Simulation summary

compound  symmetry  case  experimental value  method  remark  formation enthalpy [eV/atom]
monoclinic BaCd2Cs2O4  No. 12  -  -  r2SCAN+rVV10  doubtful: it includes the strain energy of another functional's geometry  -1.7
rhombohedral BaH4Ti  No. 166  -  -  BLYP  doubtful: it includes the strain energy of another functional's geometry  -0.3
GaAl2PSb2  Cm  -  -  DFT (r2SCAN)  -  -0.4
Sc2NiCu6  C2/m  -  -  DFT (PBEsol)  -  -0.2
monoclinic BaSe2  No. 15  -  -  DFT (LDA)  -  -1.4
majindeite (Mg2Mo3O8)  -  -  -  optB88-vdW  doubtful: it includes the strain energy of another functional's geometry  -2.5
monoclinic CoCuNi3Pt3  No. 5  -  -  DFT (r2SCAN)  -  -0.1
tetragonal CeClTe  No. 129  -  -  DFT (PBEsol)  -  -1.8
NbV3Te8  R-3m  sheet, 1 layer  -  HSE06+D3(BJ)  doubtful: it includes the strain energy of another functional's geometry  -0.3
triclinic Cl2O3Te2  No. 2  -  -  r2SCAN+D3(BJ)  -  -1.0
tetragonal CGe3Si2  No. 119  -  -  r2SCAN+D3(BJ)  doubtful: it includes the strain energy of another functional's geometry  0.4
orthorhombic AlGe3W2  No. 38  -  -  DFT (PBEsol)  -  -0.1
triclinic Lu3O12Sb3Te  No. 1  -  -  SOGGA11  doubtful: it includes the strain energy of another functional's geometry  -1.7
TaMo  Pmmm  -  -  DFT (r2SCAN)  -  -0.2
tetragonal InLiSe2  No. 141  -  -  DFT (LDA)  doubtful: it includes the strain energy of another functional's geometry  -0.8
rhombohedral AgAl9Pd5  No. 146  -  -  hybrid DFT (HSE06)  -  -0.8
HfSi2C3  P3m1  -  -  DFT (r2SCAN)  -  -0.2
LuHOSe  P21/m  -  -  DFT (r2SCAN)  -  -2.1
rhombohedral BaCuSr2  No. 166  -  -  SevenNet-l3i5 (machine-learned potential)  -  0.0
tetragonal Hf2MgNi2  No. 127  -  -  DFT (PBEsol)  -  -0.4
orthorhombic AlGaIrMn2PtRh2  No. 24  -  -  DFT (r2SCAN)  doubtful: it includes the strain energy of another functional's geometry  -0.8
tetragonal Co2FeRh  No. 119  -  -  r2SCAN+rVV10  doubtful: it includes the strain energy of another functional's geometry  0.0
tetragonal BBaN3PbSr  No. 139  -  -  PET-MAD-S 1.6 (machine-learned potential)  -  -0.7
monoclinic Ca2Nb2O7  No. 12  -  Ca2Nb2O7 (P21): formation enthalpy -3346 kJ/mol, or -3.153 eV/atom (298.15 K)  rev-vdW-DF2  doubtful: it includes the strain energy of another functional's geometry  -3.0